First-principles data

Formula & Symmetry & Case & Theory & Remark & Result & experiment \\
\hline
trigonal Al$_2$GaAs$_3$(11-20) surface & No. 156 & 8.0 Å film & HSE06@PBE & - & calculated lowest direct band-gap energy E$_{dir}$ 2.078 eV & - \\
MoSe$_2$ & - & vanadium dopant on a Mo site in a sheet, 25% V & GGA-PBEsol & - & thickness excluding van der Waals radii 3.371 angstrom; average of the 6 shortest interatomic distances from the doping site 2.466 angstrom; per-atom area change ΔA/A$_0$ -0.049 % & - \\
Cd2AsBr & R3m & sheet, 1 layer & HSE & doubtful & E$_{vac}$ − E$_{VBM}$ 4.87 eV & - \\
zinc-blende Sn$_{0.5}$Ge$_{0.5}$ & - & P dopant on a Ge site, 12.5% P & GGA-PBEsol & - & average DOS within approximately ±0.4 eV of the Fermi level 0.172 states/eV per atom & - \\
trigonal Zn$_4$Hg$_2$Se$_5$Te & No. 156 & - & SevenNet-0+D3(BJ) (machine-learned potential) & - & polycrystalline shear modulus in the Voigt-Reuss-Hill approximation 11.40 GPa; Young's modulus (Voigt–Reuss–Hill average) 31.94 GPa; elastic constant C$_{11}$ 65.97 GPa; elastic constant C$_{12}$ 46.89 GPa; elastic constant C$_{13}$ 41.61 GPa; elastic constant C$_{33}$ 92.30 GPa & - \\
orthorhombic ZnGaInO$_4$ & No. 74 & neutral O vacancy (next to 2 Ga, 1 In and 1 Zn), 28-atom cell & PBE+D3 & - & calculated largest E$_g$ near the Fermi energy 1.446 eV; calculated ε(lowest unoccupied) − ε(highest occupied) 1.446 eV & undoped ZnGaInO4 (R-3m): band gap = 3.27 eV (powder, optical gap) \\
layered hexagonal AlN(11-20) surface & - & 5.0 Å film & r2SCAN+D3(BJ) & - & calculated lowest direct band-gap energy E$_{dir}$ 2.599 eV & AlN (F-43m): smallest direct gap = 5.93 eV (film, spectroscopic ellipsometry) \\
Sr2Sc2CAs2 & P-6m2 & P substituting for C, 1 in 4 & SevenNet-l3i5 (machine-learned potential) & - & substitutional energy -2.78 eV & - \\
orthorhombic Ga$_3$Sb$_2$P & No. 44 & - & r²SCAN & - & a-axis length 4.175 angstrom; cell length b 12.52 angstrom; unit-cell parameter c 5.896 angstrom & - \\
rhombohedral ordered Mg$_{0.2}$Hg$_{0.8}$S & No. 160 & - & PET-OMAD-S (machine-learned potential) & without LO-TO splitting & maximum zone-center phonon frequency (no LO-TO splitting) 350 cm-1 & - \\
InAs & Imm2 & under +3% of biaxial strain in the (110) plane & LAK & - & calculated ε(lowest unoccupied) − ε(highest occupied) 0.000 eV & - \\
cubic ZrMg$_4$N$_4$ & No. 215 & Cu dopant on a Mg site (site 2 of 2), 1 in 16 & BLYP & doubtful: it includes the strain energy of another functional's geometry & substitutional energy 2.09 eV & - \\